Simulation summary

formula, space group, system, theory, remark, result, measured
BaPt2As, I-42d, "-3% uniaxial strain along [110], other dimensions held", HSE06 hybrid DFT, -, density of electronic states g(E) within roughly 0.2 eV on either side of the Fermi level 0.189 states/eV per atom; uniaxial tensile stress (negative in compression) -2.579 GPa, -
Ta2TiW5, Pmm2, -, DFT (PBEsol), -, density of electronic states g(E) within roughly 0.2 eV on either side of the Fermi level 0.893 states/eV per atom; shear modulus (VRH average) 82.66 GPa; VRH Young's modulus 224.1 GPa; Hill-averaged Poisson ratio 0.356; longitudinal sound velocity vl (polycrystalline) 4.684 km s⁻¹; polycrystalline transverse sound velocity 2.216 km s⁻¹, -
ordered W0.75Mo0.25N, "P3m1, no. 156", -, MGGAC, -, density of electronic states g(E) within roughly 0.2 eV on either side of the Fermi level 0.607 states/eV per atom, -
PdAuAgIn2, P3m1, -, optB88-vdW, -, density of electronic states g(E) within roughly 0.2 eV on either side of the Fermi level 0.394 states/eV per atom, -
VSnS2Se2, "P-3m1, no. 164", +1% biaxial strain parallel to (0001), OFR2, -, density of electronic states g(E) within roughly 0.2 eV on either side of the Fermi level 0.375 states/eV per atom; electron spin polarization in an energy window around EF 79.72 %; largest single-site spin moment (m_max) 1.337 μB, -
intermetallic NbPd4, "I4/m, no. 87", -1% biaxial strain parallel to (001), r2SCAN-L, -, density of electronic states g(E) within roughly 0.2 eV on either side of the Fermi level 0.780 states/eV per atom; elastic strain energy 1.810 meV atom⁻¹; direction-averaged in-plane stress σip (positive for tension) -1.851 GPa, -
HfMo2VC4, P4/mmm, -, DFT (PBEsol), -, density of electronic states g(E) within roughly 0.2 eV on either side of the Fermi level 0.464 states/eV per atom; shear modulus (VRH average) 198.8 GPa; VRH Young's modulus 493.2 GPa; C11 663.3 GPa; C12 143.9 GPa; C13 139.8 GPa, -
intermetallic SrAu2Ga, "R-3m, no. 166", -, HSE06 hybrid DFT, -, density of electronic states g(E) within roughly 0.2 eV on either side of the Fermi level 0.354 states/eV per atom; Fermi-surface average of vF 9.658 10⁵ m/s; shear modulus (VRH average) 23.79 GPa; VRH Young's modulus 62.67 GPa; Hill-averaged Poisson ratio 0.317; longitudinal sound velocity vl (polycrystalline) 3.061 km s⁻¹, -
intermetallic MoRu4Co, "R3, no. 146", +1.6% biaxial strain parallel to (0001), vdW-DF2, -, density of electronic states g(E) within roughly 0.2 eV on either side of the Fermi level 1.227 states/eV per atom, -
SrNi2Si2 (strontium nickel silicide), "I4/mmm, no. 139", -2.4% biaxial strain parallel to (001), MS0, -, density of electronic states g(E) within roughly 0.2 eV on either side of the Fermi level 0.557 states/eV per atom; elastic strain energy 9.869 meV atom⁻¹; direction-averaged in-plane stress σip (positive for tension) -4.046 GPa, -
titanium, "P6/mmm, no. 191", "+1.5% strain along the [0001] axis, no transverse cell relaxation", HSE06 hybrid DFT, -, density of electronic states g(E) within roughly 0.2 eV on either side of the Fermi level 0.465 states/eV per atom; Fermi-surface average of vF 2.270 10⁵ m/s; elastic strain energy 3.833 meV atom⁻¹; uniaxial tensile stress (negative in compression) 4.403 GPa, -
Mg2La2Ag3AuIn2, "C2, no. 5", lattice fixed to that of Mg2La2Ag3AuAl2, BLYP, -, density of electronic states g(E) within roughly 0.2 eV on either side of the Fermi level 0.747 states/eV per atom, -
SrCuO2 (strontium copper oxide), "Cmcm, no. 63", -2% biaxial strain parallel to (010), HSE06 hybrid DFT, "doubtful: a missing or small moment may come from starting with too little spin, or none", density of electronic states g(E) within roughly 0.2 eV on either side of the Fermi level 0.130 states/eV per atom, -
KPt2P2 (potassium platinum phosphide), "I4/mmm, no. 139", -, r2SCAN meta-GGA, -, "density of electronic states g(E) within roughly 0.2 eV on either side of the Fermi level 0.401 states/eV per atom; polarization-averaged intraband plasma energy 5.378 eV; ħω_p,ab 6.543 eV; ωp ∥ c 1.078 eV; directionally averaged resistivity–mean free path product 13.37 10⁻¹⁶ Ω m²; resistivity–mean free path product in the basal plane 9.033 10⁻¹⁶ Ω m²", -
Ta2HfB6 (tantalum hafnium boride), "P6/mmm, no. 191", -, HSE06 hybrid DFT, -, density of electronic states g(E) within roughly 0.2 eV on either side of the Fermi level 0.224 states/eV per atom, -
intermetallic Mg4Ag3In, "P4/mmm, no. 123", -, HSE06 hybrid DFT, -, density of electronic states g(E) within roughly 0.2 eV on either side of the Fermi level 0.255 states/eV per atom, -
MgTaAu2, P4/mmm, -, r2SCAN meta-GGA, -, "density of electronic states g(E) within roughly 0.2 eV on either side of the Fermi level 0.557 states/eV per atom; Fermi-surface average of vF 6.702 10⁵ m/s; polarization-averaged intraband plasma energy 6.859 eV; ħω_p,ab 7.433 eV; ωp ∥ c 5.536 eV; directionally averaged resistivity–mean free path product 8.080 10⁻¹⁶ Ω m²", -
Hf3ZrC2N2, "P4/mmm, no. 123", -, MS0, -, density of electronic states g(E) within roughly 0.2 eV on either side of the Fermi level 0.205 states/eV per atom, -
L21 MnPd2In, -, -, DFT (PBEsol), -, density of electronic states g(E) within roughly 0.2 eV on either side of the Fermi level 0.476 states/eV per atom; Fermi-surface average of vF 6.926 10⁵ m/s; electron spin polarization in an energy window around EF -22.39 %; largest single-site spin moment (m_max) 3.856 μB, "ordered moment = 4.3 μB (powder, for Mn, neutron diffraction)"
intermetallic RuPt, "P4/mmm, no. 123", -, r2SCAN meta-GGA, -, density of electronic states g(E) within roughly 0.2 eV on either side of the Fermi level 1.320 states/eV per atom; Fermi-surface average of vF 4.922 10⁵ m/s, -
WAlC2 (tungsten aluminum carbide), "P3m1, no. 156", -, LAK, -, density of electronic states g(E) within roughly 0.2 eV on either side of the Fermi level 0.428 states/eV per atom; Fermi-surface average of vF 3.042 10⁵ m/s, -
Heusler MgPd2Sb, -, -, DFT-LDA, -, density of electronic states g(E) within roughly 0.2 eV on either side of the Fermi level 0.313 states/eV per atom; Fermi-surface average of vF 8.135 10⁵ m/s, -
InAl3N2As2, "P3m1, no. 156", strained +2.4% in shear between [1-100] and [11-20], HSE06 hybrid DFT, -, density of electronic states g(E) within roughly 0.2 eV on either side of the Fermi level 0.034 states/eV per atom; elastic strain energy 1.194 meV atom⁻¹; stress in shear 0.930 GPa, -
intermetallic Y2RuNi, "P4/mmm, no. 123", -, DFT (PBEsol), -, density of electronic states g(E) within roughly 0.2 eV on either side of the Fermi level 0.491 states/eV per atom; shear modulus (VRH average) 47.50 GPa; VRH Young's modulus 124.2 GPa; C11 200.3 GPa; C12 50.01 GPa; C13 72.86 GPa, -